Computed values

Formula & Space group & System & Method & Remark & Result & lab value \\
\hline
In$_4$Te$_3$S & Cmmm & under biaxial strain of +1.6% in the (001) plane & DFT-PBE & - & average volume per atom 33.0 A^3/atom & - \\
MnFe$_2$Pt$_9$ intermetallic & P4/mmm & lattice parameters set to MnFe$_2$Ni$_9$ values & DFT-PBEsol & - & net spin moment 0.88 μB/atom & - \\
Cu3Al & P4/mmm & -4.5% uniaxial strain along [001] & DFT-PBEsol & without LO-TO splitting & highest-frequency Γ mode without LO–TO splitting 308 1/cm & - \\
manganese tin phosphide (Mn$_3$SnP) & R$\bar{3}$m & - & DFT-r2SCAN & - & electronic DOS in a window of about ±0.4 eV centered on the Fermi energy 0.452 states/eV per atom; highest spin moment of any atom 3.131 μ_B & - \\
magnesium nickel oxide (MgNiO$_2$) & Fd$\bar{3}$m & - & MACE-MPA-0 (machine-learned potential) & - & G$_{VRH}$ 104.6 GPa; VRH Young's modulus 259.7 GPa; single-crystal elastic constant C11 289.2 GPa; single-crystal elastic constant C12 106.1 GPa; single-crystal elastic constant C44 114.4 GPa; Voigt-Reuss-Hill Poisson ratio ν$_{VRH}$ 0.241 & - \\
indium aluminum oxide (InAlO$_3$) & R3c & - & DFT-PBEsol & - & average volume per atom 10.2 A^3/atom & - \\
vanadium nickel silicide (VNiSi) & F$\bar{4}$3m & - & SevenNet-l3i5 (machine-learned potential) & - & incompressibility 265 GPa & - \\
Si$_3$C$_5$ & P$\bar{4}$3m & under biaxial strain of -2.25% in the (001) plane & Tersoff (force field) & - & softest optical mode frequency at q = 0 (negative if unstable) 723.8 1/cm & - \\
MgPb$_3$ intermetallic & Pm$\bar{3}$m & - & optB88-vdW & - & average volume per atom 29.3 A^3/atom & - \\
Ge$_3$Si$_3$N$_8$ & C2 & - & HSE06@PBE & - & computed direct band gap 4.823 eV & - \\
aluminum gallium phosphide (AlGa$_2$P$_3$) & I$\bar{4}$m2 & under biaxial strain of +2% in the (001) plane & SevenNet-l3i5 (machine-learned potential) & - & average volume per atom 21.2 A^3/atom & - \\
calcium hafnium nitride (Ca$_4$HfN$_4$) & P$\bar{1}$ & under biaxial strain of +2% in the (100) plane & DFT-r2SCAN & - & computed band gap 1.54 eV & - \\
Ti2TaVS8 & Cmm2 & - & MACE-MPA-0 (machine-learned potential) & - & average volume per atom 19.4 A^3/atom & - \\
ZrPdAuIn intermetallic & P4mm & lattice parameters set to ZrNiAuIn values & DFT (LDA) & - & electronic DOS in a window of about ±0.2 eV centered on the Fermi energy 0.549 states/eV per atom; average electron speed at the Fermi level 4.562 10⁵ m/s & - \\
SnSSe & P$\bar{3}$m1 & - & DFT (LDA) & - & average volume per atom 23.0 A^3/atom & - \\
scandium indium gallium oxide (ScInGa$_2$O$_6$) & P3m1 & under biaxial strain of +0.5% in the (0001) plane & DFT-PBEsol & - & m$_e$* 0.23 m₀ & - \\
Mn₂AsBr & P3m1, trigonal & - & revPBE & - & net spin moment 0.00 μB/atom & - \\
B1 lithium chloride & - & ε = +2% along [111], all other strain components zero & DFT-HSE06 & - & computed direct band gap 7.472 eV & unstrained LiCl (Fm-3m): band gap = 9.33 eV \\
ruthenium molybdenum silicide (Ru$_6$MoSi$_6$) & P6/mmm & - & DFT-r2SCAN & - & electronic DOS in a window of about ±0.4 eV centered on the Fermi energy 0.621 states/eV per atom & - \\
lithia & Pn$\bar{3}$m & - & DFT-PBE & - & computed band gap 2.62 eV & Li2O (Fm-3m): band gap = 8.0 eV \\
K3Cd2Cl7 & I4/mmm & -2.25% biaxial strain in the (100) plane & DFT-PBE & - & c-axis length 25.38 Å; density 2.792 g/cc; average nearest-neighbor distance ⟨d$_{NN}$⟩ 2.741 Å; shortest Cd–neighbor distance in the first coordination shell 2.532 Å; longest Cd–neighbour distance in the first coordination sphere 2.685 Å; lattice strain perpendicular to the (100) planes 1.496 % & - \\
AlB5P6 & P-62m & - & PBE0@PBE & - & computed band gap 1.44 eV & - \\
Fe$_3$PtNi intermetallic & P4mm & under uniaxial strain of +1.6% in the [001] direction & DFT-PBEsol & - & average volume per atom 12.1 A^3/atom & - \\
zirconium tantalum fluoride (ZrTaF$_6$) & I4/mmm & - & DFT-PBEsol & - & average volume per atom 17.6 A^3/atom & - \\